Simulation summary

PtTe₆V₂ in C2/m, #12, isolated sheet, number of layers: 2 by HLE17 => total magnetic moment per atom 0.43 Bohr magnetons per atom
1T-S₂V by LDA => total magnetic moment per atom 0.05 Bohr magnetons per atom
OSU in P4/nmm, #129 by PBEsol => total magnetic moment per atom 0.64 Bohr magnetons per atom
Ba₃NiO₆Zn₂ in C2, #5 by PBEsol+SOC => total magnetic moment per atom 0.17 Bohr magnetons per atom
MnPdGa2 in P4/mmm, (110) surface, 7.9 Å film by r2SCAN => total magnetic moment per atom 0.79 Bohr magnetons per atom
Fe₁₃Ga₂In in Amm2, #38 by PBEsol => total magnetic moment per atom 1.82 Bohr magnetons per atom
(100) ThCr2Si2-type Co₂RbSe₂ surface, 7.6 Å thick film by r2SCAN+rVV10 => total magnetic moment per atom 0.95 Bohr magnetons per atom
(110) CuGd₃O₆ surface in P-1, #2, 8.8 Å thick film by PBEsol => total magnetic moment per atom 2.10 Bohr magnetons per atom
Al₃Co₂Pt, (110)-oriented slab, thickness ≈ 8 Å, indices referred to the ordered cell, Ga substituted for the outermost Al by HSE06 => total magnetic moment per atom 0.41 Bohr magnetons per atom
(10-10) GdPdSb surface in P6₃mc, #186, 3.9 Å thick film by PBEsol+U+SOC => total magnetic moment per atom 2.40 Bohr magnetons per atom
MnS₆V₂ in C2/m, #12, isolated sheet, 1-layer slab by rVV10 (remark: doubtful) => total magnetic moment per atom 0.11 Bohr magnetons per atom
BaO₃Ru in Imma, #74 by HSE06 (remark: doubtful) => total magnetic moment per atom 0.40 Bohr magnetons per atom; vs measured: BaO3Ru (3C cubic perovskite, Pm-3m): saturation moment per atom 0.16 μB
Ba₂CuIrO₆ in I4/m, #87 by PBEsol (remark: doubtful) => total magnetic moment per atom 0.00 Bohr magnetons per atom
(101) MnRu₃V₂ surface in P4/mmm, #123, 5.7 Å thick film by PBEsol (remark: not the ground state; doubtful) => total magnetic moment per atom 0.44 Bohr magnetons per atom
Co₄Fe, (0001)-oriented slab, ≈8-Å-thick layer, film plane {111} in the underlying cubic frame, outermost Co exchanged for Pt by LDA => total magnetic moment per atom 1.51 Bohr magnetons per atom
V2Fe3Si in P63/mmc by r2SCAN => total magnetic moment per atom 0.99 Bohr magnetons per atom